First-principles data

According to PET-OMat-S (machine-learned potential), CaYSe2 (R-3m, No. 166) has an atomic volume of 25 A^3/atom.
Measurements on Ca2SnO4 (Pbam) find a volume of 13.02 Å³/atom (diffraction). According to rigid-ion Morse (force field), Ca2SnO4 (I4/mmm, No. 139) has an atomic volume of 14 A^3/atom.